First-principles data

Crystal, Symmetry, System, experimental value, Method, Remark, Result
AuCuSn2 intermetallic, "P3m1, no. 156", -1% uniaxial strain along [0001], -, DFT (LDA), -, atomic volume 20 Å³/atom
TiMoCo3Al3 intermetallic, "R-3m, no. 166", -, -, MACE-MPA-0 (machine-learned potential), -, lowest ω_opt(Γ) (< 0 if imaginary) -55.94 cm⁻¹
SiC, P-6m2, +2% uniaxial strain along [1-100], unstrained SiC (R3m): volume = 10.33 Å³/atom (diffraction), r2SCAN+rVV10, -, atomic volume 14 Å³/atom
cubic barium metatitanate, "Pm-3m, no. 221", -1.2% uniaxial strain along [110], "unstrained BaTiO3 (phase not stated): electron mass = 10 m_e (smallest effective mass, slightly oxygen-deficient)", DFT (PBEsol), doubtful: the result may have an error that comes from the set-up or the analysis, average electron effective mass 0.57 mₑ
Ge5Si, "Imm2, no. 44", +1% biaxial strain in the (001) plane, -, DFT (PBEsol), -, unit-cell parameter a 4.036 Å; b-axis lattice constant 12.09 Å; c-axis length 5.587 Å; volumetric mass density 4.767 g/cm3; avg. NN distance r_NN 2.434 Å; minimum first-shell distance around Ge 2.416 Å
ordered Na0.5Li0.5NbO3, "R3, no. 146", -, -, PW91, "doubtful: the k-points may have missed a band edge, or a crossing of bands", average electron effective mass 1.26 mₑ
Fe3TeO6, "R3, no. 146", -, -, DFT (PBEsol), -, atomic volume 11 Å³/atom
PbMg3S4 (lead magnesium sulfide), "R3m, no. 160", -, -, DFT (r2SCAN), -, atomic volume 25 Å³/atom
Na2Sr2CS, "P-6, no. 174", -, -, SevenNet-l3i5+D3(BJ) (machine-learned potential), -, second-order elastic constant C44 28.83 GPa
boron monophosphide, "P-6m2, no. 187", -, "BP (zincblende, F-43m): electron mass = 0.67 m_e (300 K)", LDA (VWN), -, average electron effective mass 0.32 mₑ
HfWSe5 (hafnium tungsten selenide), "I4mm, no. 107", at 3 GPa, -, DFT (PBE), -, unit-cell parameter a 6.863 Å; c-axis length 11.10 Å; volumetric mass density 4.810 g/cm3; avg. NN distance r_NN 2.380 Å; minimum first-shell distance around W 2.293 Å; longest center-to-vertex distance in the W coordination polyhedron 2.412 Å
ZnSnI4 (zinc tin iodide), -, two-dimensional (2D) nanosheet, -, DFT (PBE), -, avg. NN distance r_NN 2.954 Å; height difference Δz between the highest and lowest atoms 3.530 Å; unit-cell parameter a 4.286 Å; b-axis lattice constant 7.725 Å; Zn-site bond length averaged over the 6 nearest neighbours 2.917 Å
AuIn intermetallic, "Pm-3m, no. 221", -, -, DFT (PBE), doubtful: it includes the strain energy of another functional's geometry, energy difference ΔE with respect to the Cm phase -21.98 meV/atom
Ba2SbNbO6, "P4/mmm, no. 123", -, -, DFT (PBEsol), -, E_f -2.5 eV per atom
Zn2PBr, "R3m, no. 160", +2% biaxial strain in the (0001) plane, -, PBE+D3(BJ), -, unit-cell parameter a 4.065 Å; c-axis length 20.13 Å; volumetric mass density 4.179 g/cm3; avg. NN distance r_NN 2.379 Å; minimum first-shell distance around Br 2.662 Å; longest center-to-vertex distance in the Br coordination polyhedron 2.662 Å
simple cubic elemental bismuth, "Pm-3m, no. 221", -, Bi (R-3m): volume = 35.38 Å³/atom (diffraction), rVV10, -, atomic volume 36 Å³/atom
elpasolite Cs2LiYCl6, Fm-3m, -1% uniaxial strain along [110], -, DFT (r2SCAN), -, static dielectric constant 9
Al2Ga4P3As3, "P1, no. 1", -2% uniaxial strain along [010], -, DFT (r2SCAN), -, direction-averaged hole mass m_h (harmonic mean) 0.231 mₑ; strain-induced change in total energy 3.540 meV/atom; uniaxial stress (tension positive) -2.639 GPa
KLuS2, R-3m, at 1 GPa, -, DFT (LDA), -, average electron effective mass 0.45 mₑ
LaInPb intermetallic, "I41md, no. 109", -, -, r2SCAN+rVV10, -, atomic volume 31 Å³/atom
HfNb3Si4 (hafnium niobium silicide), "Pm, no. 6", +2.4% uniaxial strain along [100], -, PET-OMat-S (machine-learned potential), -, atomic volume 16 Å³/atom
Ti2CoCu, P4/mmm, -0.5% biaxial strain in the (100) plane, -, DFT (PBEsol), -, DOS near E_F (about ±0.2 eV) 1.284 states/eV per atom; average electron speed at the Fermi level 2.437 10⁵ m/s; electron spin polarization in an energy window around E_F -0.64 %; strain-induced change in total energy 0.214 meV/atom; half-trace of the in-plane stress tensor (compression negative) -0.344 GPa
ordered Hf0.5Zr0.5, "P-6m2, no. 187", +2% biaxial strain in the (0001) plane, -, DFT (PBEsol), without LO-TO splitting, highest optical phonon frequency at Γ 140 cm⁻¹
Ba2PbSnO6, P4/mmm, on the lattice of Sr2PbSnO6, -, revPBE+D3(BJ), doubtful, DOS near E_F (about ±0.2 eV) 0.037 states/eV per atom
arsenous iodide, "R-3, no. 148", -, -, r2SCAN+D3(BJ), -, average electron effective mass 0.69 mₑ
AgInS2, I-42d, on the lattice of AgInSe2, "unstrained AgInS2 (chalcopyrite, I-42d): bulk modulus = 54.1 GPa", DFT (PBE), -, bulk modulus B_0 24 GPa
Zr2TiNiSi4 (zirconium titanium nickel silicide), "Pm, no. 6", -, -, DFT (PBEsol), -, DOS near E_F (about ±0.2 eV) 0.538 states/eV per atom
HfSSe, C2/m, -, -, PBE+D3(BJ), -, E_f -1.5 eV per atom
YCl3, P63/m, -1.6% uniaxial strain along [0001], -, HSE06@PBE, -, calculated lowest direct band-gap energy E_dir 5.355 eV
RbLaTiNbO6, "F-43m, no. 216", -, -, DFT (PBEsol), -, atomic volume 12 Å³/atom
Fe2Co3Ni3 intermetallic, "P4mm, no. 99", +3% biaxial strain in the (110) plane, -, DFT (PBEsol), -, DOS near E_F (about ±0.2 eV) 0.867 states/eV per atom; electron spin polarization in an energy window around E_F -61.58 %; max. atomic spin moment m_s 2.732 μB; strain-induced change in total energy 23.76 meV/atom; half-trace of the in-plane stress tensor (compression negative) 11.69 GPa
ordered In0.5Ga0.25Al0.25As, "Pmm2, no. 25", +1.2% biaxial strain in the (010) plane, -, DFT (PBEsol), -, strain-induced change in total energy 2.757 meV/atom; half-trace of the in-plane stress tensor (compression negative) 1.417 GPa